monoclinic YMo5 intermetallic [P2_1/m, no. 11] by DFT-r2SCAN (remark: the magnetic order is undecided) => magnetic moment 0.0 μB/atom
YZr2Te3 [P-6m2] by r2SCAN+rVV10 => E_form -1.2 eV atom⁻¹
orthorhombic Fe2CoIr3 intermetallic [Cmmm, no. 65] by DFT-r2SCAN => magnetic moment 0.0 μB/atom
monoclinic FeCoRhSbAs4 [P2_1/c, no. 14] by r2SCAN+rVV10 => maximum local moment m_max 2.13 μB, saturation magnetisation μ_0M_s 0.00 T, magnitude of the spin polarization at the Fermi level 0.00 %, energy by which FM order is favored over the best competing order -10 meV per magnetic atom
orthorhombic TiMoPt2 intermetallic [Cmcm, no. 63] by DFT-PBEsol => D_calc 14.85 g/cm3, electronic density of states at the Fermi level N(E_F) 0.52 per eV per atom
tetragonal scandium hafnium niobium silicide Sc2HfNbSi2 [P-4m2, no. 115] by DFT-r2SCAN (remark: the magnetic order is undecided) => magnetic moment 0.1 μB/atom
hexagonal sodium tungsten nitride NaWN2 [P6_3/mmc, no. 194] by DFT-r2SCAN (remark: the magnetic order is undecided) => magnetic moment 0.1 μB/atom
rhombohedral Ag2AlIO6 [R3, no. 146] by DFT-HSE06 => calculated minimum direct band gap 2.05 eV, calculated band gap including spin-orbit coupling 1.98 eV
tetragonal rubidium barium iodide Rb2BaI4 [I-42d, no. 122] by DFT-r2SCAN => D_calc 4.30 g/cm3, E_hull (compound itself excluded from the hull) 11 meV per atom, cohesive energy per atom 3.10 eV atom⁻¹
Cu3HfO5 [C2] by DFT-r2SCAN => V/N 11 Å3/atom
cubic VSi3C4 [P-43m, no. 215], u: 8.0, double counting: fixed, bands: r2scan, kelvin: 600 by r2SCAN+DMFT at 600 K with U = 8 eV and a fixed double counting, paramagnetic => paramagnetic DMFT band gap 0.0 eV, maximum single-axis long-lived local moment of the paramagnetic phase from DMFT 0.85 μB, largest equal-time local moment ⟨m_z²⟩^(1/2) from dynamical mean-field theory (DMFT) 1.83 μB
cubic Sc2GeSe4 [Fd-3m, no. 227] by r2SCAN+rVV10 => magnetic moment 0.0 μB/atom
orthorhombic VWCr2 intermetallic [Pmma, no. 51] by DFT-r2SCAN => V/N 14 Å3/atom
Ca2Fe3RuGe4 [P1], double counting: fixed, bands: r2scan, kelvin: 600 by r2SCAN+DMFT at 600 K with a fixed double counting => percentage of magnetic-ion-derived states at the poorer edge of the DMFT gap E_g, reported as 0 if E_g is zero or set by a wide band 0.00 %
FeS [P321] by DFT-r2SCAN => calculated band gap 0.8 eV; vs measured: FeS (hexagonal troilite, P-62c): band gap 0.04 eV
tetragonal barium titanium tantalum oxide Ba4TiTa3O12 [P4/mmm, no. 123] by DFT-PBEsol => E_form -3.1 eV atom⁻¹
monoclinic lead chromate (PbCrO4) [P2_1/c, no. 14], (1 0 0) face, no spin by r2SCAN+rVV10 => surface energy σ 0.4 J/m²
trigonal rhodium tin germanide Rh2Sn6Ge [P-3m1, no. 164], no spin by DFT-r2SCAN => E_form -0.2 eV atom⁻¹
monoclinic titanium tungsten oxide TiWO4 [P2_1/c, no. 14] by DFT-r2SCAN => E_form -2.7 eV atom⁻¹
monoclinic cobalt silver antimonide Co3Ag3Sb4 [Pm, no. 6] by r2SCAN+rVV10 => E_form 0.0 eV atom⁻¹
KNiO2 [C2/m] by r2SCANh => E_form -1.4 eV atom⁻¹
trigonal dichromium carbide (Cr2C) [P-3m1, no. 164], no spin by DFT-r2SCAN => compression modulus 270 GPa
MgMn2Al [Fm-3m] by DFT-r2SCAN => stabilisation energy of spiral magnetic order with respect to the lowest-energy collinear order 0.0 meV per magnetic atom, spin-spiral twist rate q 0 ° per nm, deviation from collinearity of the nearest mutually rotated spins in the spin spiral 0.00 deg, portion of the energy cost of twisting the magnetic order offset by frustrated couplings 50 %
rhombohedral scandium dihydrogen phosphate (Sc(H2PO4)3) [R3c, no. 161] by DFT-HSE06 => calculated band gap 7.6 eV